{"formula": "Hf2TiS3Se3", "sg": "P3m1", "xc": "rVV10", "lowest optical phonon frequency at Γ (imaginary shown as negative) [cm^-1]": -51.66}
{"formula": "Hf3TiN4", "sg": "Pmm2", "xc": "HSE03+SOC", "calculated electronic band gap [eV]": 0.0}
{"formula": "AlHfC2", "sg": "P4/mmm", "xc": "DFT (LDA)", "remark": "without LO-TO splitting", "ω_max(Γ) [cm^-1]": 677}
{"formula": "Al3NAs2", "sg": "I-4m2", "xc": "LAK", "atomic volume [Å3/atom]": 18}
{"formula": "Ta2Se", "sg": "P4/nmm", "case": "-2.4% uniaxial deformation along [110]", "xc": "r2SCAN+D3(BJ)", "cell parameter a [Å]": 3.333, "lattice parameter c [Å]": 10.01, "theoretical density [g/cm^3]": 13.18, "mean NN distance [Å]": 2.678, "distance from tantalum to the closest atom in its first coordination shell [Å]": 2.624, "longest Ta bond length in the first coordination shell [Å]": 3.333, "measured": "unstrained Ta2Se (P4/nmm): a = 3.375, c = 9.832 Å"}
{"formula": "Al4InSb3As2", "sg": "I-4m2", "xc": "DFT (LDA)", "K0 [GPa]": 60}
{"formula": "HfHgF6", "sg": "R-3", "xc": "r2SCAN0", "calculated electronic band gap [eV]": 7.0}
{"formula": "In3ZnPTe4", "sg": "P1", "xc": "DFT-HSE06", "cell parameter a [Å]": 6.161, "length of lattice vector b [Å]": 7.509, "lattice parameter c [Å]": 7.532, "theoretical density [g/cm^3]": 5.446, "mean NN distance [Å]": 2.594, "avg. distance from Te to its 3 NNs [Å]": 2.785}
{"formula": "Fe2Y2BC", "sg": "Imma", "xc": "DFT-r2SCAN", "atomic volume [Å3/atom]": 15}
{"formula": "V2NbHfC4", "sg": "Cmmm", "xc": "HSE03", "density of states N(E) averaged over approximately EF ± 0.2 eV [states/eV per atom]": 0.428}
{"formula": "AlV2", "sg": "I4/mmm", "xc": "DFT-HSE06", "remark": "without LO-TO splitting", "ω_max(Γ) [cm^-1]": 354}
{"formula": "Au2Y2Te", "sg": "Amm2", "xc": "DFT-PBEsol", "density of states N(E) averaged over approximately EF ± 0.4 eV [states/eV per atom]": 0.831, "max. Γ phonon freq. (computed cell) [cm^-1]": 185.0}
{"formula": "Sr2BaO3", "sg": "Immm", "xc": "DFT (LDA)", "static εr": 36}
{"formula": "GeSiCSn", "sg": "P3m1", "case": "at 10 GPa", "xc": "MS2", "calculated electronic band gap [eV]": 0.0}
{"formula": "MoWVSi6", "sg": "Fmm2", "xc": "DFT-PBEsol", "remark": "without LO-TO splitting", "ω_max(Γ) [cm^-1]": 438}
{"formula": "Al2In4PSb5", "sg": "P3m1", "case": "lattice parameters set to In4Al2PAs5 values", "xc": "DFT-r2SCAN", "remark": "doubtful: the gap is so narrow that the bands may be crossed or inverted", "calculated electronic band gap [eV]": 0.0}
{"formula": "HgAg2SiSe4", "sg": "I-42m", "xc": "SG4", "remark": "without LO-TO splitting", "ω_max(Γ) [cm^-1]": 401}
{"formula": "SnSTe", "sg": "I212121", "xc": "DFT (LDA)", "remark": "doubtful: it relaxed to a cell whose proportions differ from the given one's by over 8%", "calculated direct gap Eg,dir [eV]": 0.051}
{"formula": "B2PAs", "sg": "P-4m2", "case": "-3.6% uniaxial deformation along [100]", "xc": "DFT-r2SCAN", "strain-induced change in total energy [meV atom⁻¹]": 20.11, "σ_uniaxial (tensile > 0) [GPa]": -14.47}
{"formula": "Ag3AuTe2", "sg": "R32", "xc": "DFT-r2SCAN", "atomic volume [Å3/atom]": 29, "measured": "Ag3AuTe2 (I4132): volume 23.30 Å³/atom (diffraction)"}
{"formula": "OsNbLiGe", "sg": "F-43m", "xc": "SCAN", "hole effective mass (harmonic mean over directions) [m_e]": 0.445}
{"formula": "V3Mn", "sg": "Cmmm", "xc": "r2SCAN+rVV10", "atomic volume [Å3/atom]": 12}
{"formula": "AlV2C MAX phase", "xc": "DFT-PBEsol", "density of states N(E) averaged over approximately EF ± 0.2 eV [states/eV per atom]": 0.550}
{"formula": "CdZn5MgS7", "sg": "Cm", "xc": "DFT-HSE06", "calculated electronic band gap [eV]": 3.1}